In the lab, GaTe0.5Se0.5 (alloy, monoclinic, C2/m) shows a band gap of 1.8 eV (nanostructure, photoluminescence).
Task: estimate the PBE+D3(BJ) result for an isolated sheet of ordered GaTe0.5Se0.5 [P-3m1, #164] (3 monolayers).
Answer: calculated direct band gap 0.903 eV

Q: What does GGA-PBE give for a slab cut parallel to the (001) plane of GaN (thickness ≈ 8 Å, Al substituted for the outermost Ga)?
A: The calculated direct band gap is 2.601 eV.

Task: estimate the HSE06@PBE result for the (100) surface of GaNbO4 [I-4m2] (7.6 Å film).
Answer: calculated direct band gap 5.116 eV

Task: estimate the DFT-LDA result for CaH4Mg(1 0 0) [P21/m, #11] (5.8 Å thick layer).
Answer: calculated direct band gap 3.054 eV

Experimentally, GeSe (Pnma) has a smallest direct gap of 1.15 eV (single crystal, room-temperature absorption).
Task: estimate the HSE06@PBE result for orthorhombic GeSe.
Answer: calculated direct band gap 1.339 eV

Task: estimate the GLLB-SC result for β-Ge3N4.
Answer: calculated direct band gap 3.076 eV

Q: What does HSE06 hybrid DFT give for CsGaS2-mC16(0 0 1) (11.1 Å thick layer)?
A: The calculated direct band gap is 3.683 eV.

Task: estimate the HSE06@PBE result for Ge3Si2Sn(1 0 0) [I-4m2, #119] (H-terminated 4.1 Å slab).
Answer: calculated direct band gap 2.123 eV